Simulation summary

At the MACE-MPA-0 (machine-learned potential) level, intermetallic TaWMo2 (space group Cmm2) shows a formation energy from the elements of -0.1 eV atom⁻¹. According to LDA+U, the nickel tungsten oxide NiWO4 (space group P2/c) (remark: not the ground state) has a maximum site-projected spin moment of 1.775 Bohr magnetons. In experiments on it, the ordered moment is 2.25 μB (for Ni, by neutron diffraction, on a single crystal). At the MACE-MPA-0 (machine-learned potential) level, the strontium calcium niobium oxide SrCaNb2O6 (space group P4/mmm) shows a bulk modulus B of 181 GPa. According to PBEsol, the barium hafnium zirconium oxide Ba2HfZrO6 (space group Fm-3m) (-3% biaxial strain parallel to (001)) has a strain energy Es of 34.78 meV atom⁻¹ and a mean biaxial stress (tension positive) of -13.39 GPa. According to PBE, InGa3O6 (space group Cm) (-2% biaxial strain in the (010) plane) has a calculated lowest direct bandgap of 1.807 eV. Measurements on In0.5Ga1.5O3 (alloy, monoclinic beta-Ga2O3 type (dominant), C2/m) find a band gap of 4.55 eV (film). At the PBEsol level, ordered CdS0.2Te0.8 (space group R3m) (under uniaxial strain of +0.8% in the [11-20] direction) shows a volume of 32 Å³ per atom. At the LDA level, CdZnSn2O6 (space group R3) (+1.5% biaxial strain in the (10-10) plane) shows a volume of 12 Å³ per atom. At the SevenNet-l3i5 (machine-learned potential) level, hexagonal ZnS shows a volume of 20 Å³ per atom. Measurements on it find a volume of 19.81 Å³/atom (diffraction).